* monoclinic HfSnSe$_{2}$Te$_{2}$ (C2/m, #12): PBEsol energy of formation -0.62 eV/atom
* chalcopyrite cadmium germanium arsenide: LDA (remark: without LO-TO splitting) top optical phonon 264 cm-1; vs expt.: highest zone-centre phonon 274 cm⁻¹ (at room temperature, by Raman scattering, on a slice of an ingot)
* tetragonal Nb$_{2}$N (diniobium nitride) (P4$_{2}$/mnm, #136): SG4 density of states within about 0.2 eV of the Fermi level 0.674 states/eV per atom
* cubic MgScCu$_{4}$ (F$\bar{4}$3m, #216), uniaxial [111] strain of +2%, laterally clamped: r²SCAN lowest optical phonon at the zone centre (negative if imaginary) 116.2 cm⁻¹
* rhombohedral ordered Cd$_{0.25}$Zn$_{0.75}$S$_{0.25}$Te$_{0.75}$ (R3m, #160): r²SCAN+D3(BJ)-ATM static permittivity 10.4
* alpha-PbO2-type stannic oxide (Pbcn, #60), +5.4% [010]/[100] shear strain: HSE06 theoretical band gap 3.06 eV; vs expt.: SnO2 (Pbcn): band gap 3.74 eV (film, optical transmission)
* trigonal TaNbN (P$\bar{3}$m1, #164): PBEsol lowest optical phonon at the zone centre (negative if imaginary) 70.92 cm⁻¹, resistivity from phonons at 300 K (in the basal plane) 15.32 μΩ cm, resistivity from phonons at 300 K (along c) 12.55 μΩ cm, electron-phonon coupling constant λ 0.449, electrons' mean free path at 300 K 7.576 nm
* tetragonal BaCdAsH (P4/nmm, #129): DD-RSH-CAM theoretical smallest direct gap 1.448 eV
* cubic Cs$_{3}$TeO$_{4}$F (P$\bar{4}$3m, #215): rMS-RPBEl mean electron mass 0.96 m_e
* Hf2GaN (P63/mmc): PBEsol (remark: without LO-TO splitting) top optical phonon 549 cm-1
* tetragonal HfSiO$_{4}$ (hafnium orthosilicate) (I4$_{1}$/amd, #141), ε$_{biax}$ = +2% in the (100) plane: PBEsol (remark: without LO-TO splitting) top optical phonon 966 cm-1; vs expt.: unstrained HfSiO4 (I41/amd): highest zone-centre phonon 1022 cm⁻¹ (powder, Raman spectroscopy)
* MgHgS2 (R-3m): PBEsol (remark: without LO-TO splitting) top optical phonon 383 cm-1